Calculated properties

[GGA-PBEsol] InAlP2 (space group P-4m2): shear modulus (Hill average) = 37.99 GPa, Young's modulus (Hill average) = 97.78 GPa, elastic constant C11 = 136.4 GPa, elastic constant C12 = 35.37 GPa, elastic constant C13 = 59.49 GPa
[PBE+U] ZrGe2S2O4 (space group P1): hole mass (harmonic mean over directions) = 1.797 m_e
[GGA-PBE] hexagonal CdS (space group P63mc): lattice constant a = 4.201 Å, lattice constant c = 13.70 Å, density = 4.585 g/cm³, mean distance to the nearest neighbour = 2.570 Å, shortest distance from S to its first shell of neighbours = 2.569 Å, longest distance from S to its first shell of neighbours = 2.573 Å; vs measured: CdS (hexagonal, P63mc): density = 4.82 g/cm³ (298 K)
[SCAN] cubic VLuO3 (space group Pm-3m), at the lattice parameters of PrVO3: computed band gap = 0.00 eV
[HSE06@PBE] monoclinic GaIn2Se3 (space group C2/m), biaxial ε∥ = -3%, (001) plane: computed band gap = 1.63 eV
[r²SCAN] TaTe2, atomically thin sheet, at the lattice parameters of PtTe2: density of states within about 0.2 eV of the Fermi level = 0.777 states/eV per atom
[GGA-PBE] tetragonal Cd2SnTe3 (space group I4/mmm): formation energy = -0.28 eV/atom
[r²SCAN] tetragonal Ni2FeMn (space group I-4m2), +3.6% (001) biaxial strain, out-of-plane dimension fixed (remark: not the ground state): net magnetic moment = 1.98 μB/atom
[GGA-PBEsol] bromargyrite (AgBr): volume = 22.9 Å³/atom; vs measured: volume = 24.07 Å³/atom (diffraction)
[rigid-ion Morse (force field)] Cu2O (space group Pn-3m), +3% uniaxial strain along [111]: energy relative to the unstrained cell = 1.884 meV/atom, uniaxial stress, positive in tension = 1.534 GPa
[GGA-PBE] orthorhombic ordered PdGe0.5Si0.5 (space group Pmc21), applied [001]–[010] shear of +2.25%: computed band gap = 0.00 eV
[r²SCAN] triclinic TlCo2F6 (space group P1): net magnetic moment = 0.00 μB/atom
[SCAN] monoclinic NiCo2Fe (space group C2/m): volume = 11.0 Å³/atom
[r2SCANh] Al4As3Sb (space group R3m): computed smallest direct gap = 1.546 eV
[GGA-PBEsol] tetragonal Al2CuNi (space group P4/mmm), at the lattice parameters of RuCuAl2 (remark: doubtful): mean Fermi velocity = 9.758 10⁵ m/s
[GGA-PBEsol] tetragonal HfPbO3 (space group I4/m), biaxial ε∥ = +1%, (001) plane: volume = 16.9 Å³/atom; vs measured: unstrained HfPbO3 (Pbam): volume = 14.10 Å³/atom (100 K, diffraction)
[optB88-vdW] delta2-MoN, biaxial ε∥ = -2.4%, (10-10) plane: density of states within about 0.2 eV of the Fermi level = 0.455 states/eV per atom, mean Fermi velocity = 7.060 10⁵ m/s
[PBE+U] CsMnF4 (space group P4/n): largest spin moment on one atom = 3.870 μB; vs measured: ordered moment = 4 μB (for Mn, 2.2 K, neutron powder diffraction)
[GGA-PBE] Co2PtNiSi4 (space group Pm), +2.25% shear strain between [100] and [010]: density of states within about 0.2 eV of the Fermi level = 0.276 states/eV per atom, energy relative to the unstrained cell = 2.419 meV/atom, shear stress = 2.684 GPa
[PBE+D3(BJ)] CuBeCl4 (space group P-4m2): volume = 20.7 Å³/atom
[GGA-PBEsol] cubic SnTlF3 (space group Pm-3m) (remark: doubtful): lowest optical phonon at the zone centre (negative if imaginary) = -194.3 cm⁻¹
[GW (G₀W₀@LDA)] tetragonal ZrO2: computed band gap = 5.77 eV; vs measured: band gap = 5.8 eV (tetragonal)
[GGA-PBE] GaSbO4 (space group P3121): formation energy = -1.36 eV/atom
[GGA-PBEsol] cubic PtKRbI6 (space group F-43m), [111] axis strained uniaxially by -0.75%: energy relative to the unstrained cell = 0.143 meV/atom, uniaxial stress, positive in tension = -0.151 GPa
[PBE0] orthorhombic V2O5 (space group Pmmn): computed band gap = 4.00 eV; vs measured: band gap = 2.1 eV
[GGA-PBE] rock-salt YAs: Poisson's ratio (Hill average) = 0.226, longitudinal speed of sound in a polycrystal = 5.136 km/s, transverse speed of sound in a polycrystal = 3.057 km/s, elastic Debye temperature = 346.1 K
[rigid-ion Morse (force field)] cubic Al4MgCoO8 (space group F-43m) (remark: without LO-TO splitting): highest zone-center phonon frequency = 940 cm-1
[rSCAN] hexagonal Ag3As (space group P63/mmc): formation energy = 0.11 eV/atom
[GGA-PBEsol] monoclinic Al3Cu4 (space group C2/m): density of states within about 0.2 eV of the Fermi level = 0.253 states/eV per atom
[GGA-PBEsol] cubic HfSrO3 (space group Pm-3m): energy relative to the Cmcm structure = 39.55 meV/atom
[GGA-PBE] rock-salt VN: formation energy = -0.99 eV/atom; vs measured: formation enthalpy = -217.9 kJ/mol (298 K, Kubaschewski thermochemical tables)
[r2SCAN+D3(BJ)] trigonal ordered In0.5Ga0.5S0.25Se0.75 (space group P3m1), biaxial ε∥ = -1%, (0001) plane: strain normal to the (0001) plane = 0.593 %